Calculated properties

formula, space group, case, functional, remark, result, observed
rock-salt KCl, Fm-3m, -, GGA-PBE, -, longitudinal speed of sound 3.88 km/s; transverse speed of sound 2.20 km/s; Debye temperature 225 K, "longitudinal speed of sound 3.929 km/s (rock salt, single crystal, 298 K, Hill average of single-crystal elastic constants, ultrasonic pulse), transverse speed of sound 2.182 km/s (rock salt, 298 K, Hill average from single-crystal elastic constants, ultrasonic pulse), Debye temperature 230 K (sylvite)"
Dy2O3, Ia-3, -, r²SCAN+D3, -, lattice constant a 10.569 Å, a = 10.66 Å (cubic)
tetragonal BiOI, P4/nmm, -, r²SCAN+rVV10, -, volume 25 Å³/atom, volume 24.16 Å³/atom (diffraction)
Cs3Bi2Br9, P-3m1, -, revTPSS, -, volume 41 Å³/atom, volume 38.79 Å³/atom (diffraction)
Ba2V2Te2O11, P21/m, on the r2SCAN structure, HSE06 with spin-orbit coupling, -, theoretical band gap 4.6 eV, -
cubic In2O3, -, -, B3LYP, -, bulk modulus 158 GPa, bulk modulus 178.9 GPa (cubic)
ZnB12O14(OH)10, "P21/c, monoclinic", -, PBE0, -, theoretical band gap 8.7 eV, -
sursassite Mn2Al3Si3O11(OH)3, -, -, revPBE, -, lattice constant a 8.846 Å; lattice constant b 5.855 Å; lattice constant c 9.865 Å; cell angle β 109.67 degrees, -
alpha-SnSe, Pnma, -, optB86b-vdW, -, bulk modulus 32 GPa, "bulk modulus 31.1 GPa (alpha-SnSe, GeS type, orthorhombic Pnma, synchrotron powder XRD in DAC)"
hexagonal FeGe, "P6/mmm, hexagonal", -, B3LYP, -, energy of formation 0.1 eV/atom, -
montebrasite (LiAl(PO4)(OH)), -, -, r²SCAN0, -, theoretical least direct gap 9.32 eV, -
shcherbinaite (V2O5), -, cell and ions relaxed in r2SCAN+rVV10, LC-ωPBE, -, theoretical least direct gap 9.14 eV, "smallest direct gap 2.3 eV (powder, diffuse reflectance)"
cristobalite-type BPO4, -, -, vdW-DF3-opt2, -, energy of formation -2.4 eV/atom, -
LiNiPO4, Pnma, -, r²SCAN+D3, -, lattice constant a 9.959 Å; lattice constant b 5.814 Å; lattice constant c 4.652 Å, "a = 10.032, b = 5.852, c = 4.678 Å (olivine, powder XRD, on the paper's own axes)"
rock-salt VN, Fm-3m, -, optB86b-vdW, -, net moment 0.0 μB/atom, -
orthorhombic Al2W3O12, -, -, MS2, -, lattice constant a 12.634 Å; lattice constant b 9.074 Å; lattice constant c 9.162 Å, -
B11 TiAg, "P4/nmm, tetragonal", geometry optimized with r2SCAN, RPA, -, cohesive energy 3.72 eV per atom, -
rhombohedral Bi, -, -, B3LYP, -, Debye temperature 91.1 K, Debye temperature 119 K (low-temperature value)
Ho-Pt compound HoPt3, "Pm-3m, cubic", -, rev-vdW-DF2, -, volume 17 Å³/atom, volume 16.71 Å³/atom (diffraction)
Th3P4-type La3Te4, -, -, PBE0, -, energy of formation -1.9 eV/atom, -
lutetium cobalt carbide LuCoC2, "Amm2, orthorhombic", -, r²SCAN+D3, -, volume 11 Å³/atom, -
aluminum antimonide AlSb, -, cell and ions relaxed in r2SCAN+rVV10, HSE, "on the structure from r²SCAN+rVV10, of the electrons alone, at long wavelengths", refractive index 3.15; birefringence 0.000, refractive index 3.4 (approximate)
B2 LuIr, Pm-3m, -, MS2, -, lattice constant a 3.318 Å, a = 3.33 Å (CsCl type)
tetragonal RbH2PO4, -, -, r²SCAN+D3, -, lattice constant a 7.513 Å; lattice constant c 7.217 Å, "a = 7.58, c = 7.28 Å (H2_2 (KH2PO4 type))"